Calculated properties

According to PBEsol, tetragonal BaLaS2F (P4/nmm) ((100)-plane biaxial strain: +0.5%) (remark: without LO-TO splitting) has a top optical phonon of 363 cm⁻¹.

According to PET-OMat-S (machine-learned potential), Zr5Co (P4/mmm) (+4.5% shear strain between [100] and [001]) (remark: without LO-TO splitting) has a top optical phonon of 189 cm⁻¹.

According to r2SCAN, GaAl3N2As2 (P3m1) (remark: without LO-TO splitting) has a top optical phonon of 698 cm⁻¹.

At the PET-OMat-S (machine-learned potential) level, orthorhombic Ga (Cmcm) (at p = 12 GPa) (remark: without LO-TO splitting) shows a top optical phonon of 227 cm⁻¹. As measured, Ga (Cmce) at ambient pressure has a highest zone-centre phonon of 246 cm⁻¹ (Raman scattering).

At the r2SCAN level, orthorhombic intermetallic ZrRhPtAu (Pmmm) (remark: without LO-TO splitting) shows a top optical phonon of 189 cm⁻¹.

According to PBEsol, Mg3Pt3Ge (R-3m) (remark: without LO-TO splitting) has a top optical phonon of 354 cm⁻¹.

According to GFN1-xTB (tight binding), rhombohedral tin germanide (Sn3Ge7) (R3m) (remark: without LO-TO splitting) has a top optical phonon of 244 cm⁻¹.

At the r2SCAN level, Ag2CuPS4 (I-4) (remark: without LO-TO splitting) shows a top optical phonon of 479 cm⁻¹.

According to HSE06, CrB-type YGe ((001)-plane biaxial strain: +0.8%) (remark: without LO-TO splitting) has a top optical phonon of 208 cm⁻¹.

At the HISS level, RhTeS2 (C2/m) (+1.6% biaxial strain in the (001) plane) (remark: without LO-TO splitting) shows a top optical phonon of 381 cm⁻¹.

According to r2SCAN+D3(BJ), Ga2TeS (P-3m1) (+6.75% shear strain between [1-100] and [0001]) (remark: without LO-TO splitting) has a top optical phonon of 314 cm⁻¹.

At the AM05 level, tetragonal intermetallic Mg4LaCd (P4/mmm) (remark: without LO-TO splitting) shows a top optical phonon of 235 cm⁻¹.

At the HSE06 level, tetragonal intermetallic Co2FeGa (P4/mmm) (remark: without LO-TO splitting) shows a top optical phonon of 280 cm⁻¹.

At the PBEsol level, monoclinic Sc6Bi2SbS3 (C2/m) (uniaxially strained by +1.6% along [010], zero transverse strain) (remark: without LO-TO splitting) shows a top optical phonon of 312 cm⁻¹.

At the HSE06 level, Li2CuAsS4 (I-42m) (remark: without LO-TO splitting) shows a top optical phonon of 408 cm⁻¹.

According to HSE06, Ca2Cd3Se4Te (Cm) (+2.25% uniaxial strain along [100], other dimensions held) (remark: without LO-TO splitting) has a top optical phonon of 196 cm⁻¹.